Calculated properties

formula; symmetry; system; functional; result; observed
orthorhombic FIn; Pbcm; -; r2SCAN; theoretical Kane energy parameter of the lowest vertical band-to-band transition 0.10 eV; -
TiGePo; P4/nmm; -; phonons alone in r2SCAN, at 300 K; r2SCAN electron mean free path at room temperature 13.5 nm; -
tetragonal AgCu2Te4V; P-42m; -; r2SCAN+rVV10; "frequency of the lowest Γ-point optical mode 49 cm⁻¹; ω_max(Γ) with LO–TO splitting 286 cm⁻¹"; -
NbTe4Br; C2/c; -; r2SCAN+D4; "minimum splitting between the top two valence bands near the VBM 0.25 eV; hole effective mass in the lightest direction 0.45 mₑ; m_h* along the heaviest direction 1.18 mₑ; energy separation between the highest and second-highest valence bands at the VBM k-point 0.34 eV; in-plane electron effective mass anisotropy ratio (max/min) 6.4; smallest principal electron effective mass in the layer plane 0.31 mₑ"; -
zeta-phase C3Ta4; -; -; r2SCAN; "ρ 14.68 g cm⁻³; E_hull (compound itself excluded from the hull) -2 meV per atom; cohesive energy 8.53 eV atom⁻¹; electronic DOS g(E_F) 0.20 per eV per atom"; -
orthorhombic SnZr3; Cmcm; -; a learned potential, at 300 K with vibrations, on a structure that the potential relaxed and DFT didn't; volume at room temperature from a machine-learned potential including vibrational effects 22.05 Å³ per atom; SnZr3 (Pm-3n): volume 22.31 Å³/atom (diffraction)
AgNbMoO6; P21; gap: G0W0, wavelength: 589, thickness: 500; G0W0 from r2SCAN; theoretical G0W0 band gap to which the spectrum is shifted 3.55 eV; -
rhombohedral AlNa3O8P2; R3; -; PBEsol, of the electrons alone, at long wavelengths; "real part of the refractive index 1.616; birefringence 0.011"; -
orthorhombic BCr3N; Cmcm; -; PBEsol; magnetization M 0.0 μ_B/atom; -
hexagonal LaPtSi; P6_3/mmc; -; r2SCAN; magnetization M 0.0 μ_B/atom; -
trigonal Au2KSb2Sr; P-3m1; -; PBEsol; 300 K nanowire resistivity for a square cross section 8 nm on a side 26.1 uOhm cm; -
cubic F3Mg3N; Pm-3m; -; r2SCAN+rVV10; magnetization M 0.0 μ_B/atom; -
monoclinic Br6OSW; C2; -; the Bethe-Salpeter equation (on r2SCAN's bands); "lowest singlet exciton binding energy from the Bethe–Salpeter equation 0.314 eV; first bright exciton energy above S_1 0.000 meV; total oscillator strength of the first bright excitonic transition 0.19 per nm³; oscillator strength f of the lowest-energy bright exciton, maximized over light polarization 0.6 per nm³; singlet–triplet exchange splitting of the lowest exciton 146.5 meV"; -
monoclinic Cl3KOTa; P2/m; -; r2SCAN; "ρ 3.71 g cm⁻³; cohesive energy 4.74 eV atom⁻¹"; -
cubic PRhS; P2_13; -; r2SCAN+rVV10; theoretical energy gap 1.7 eV; -
K2PbO3; Cmc21; -; r2SCAN; conduction-band effective mass 0.53 mₑ; -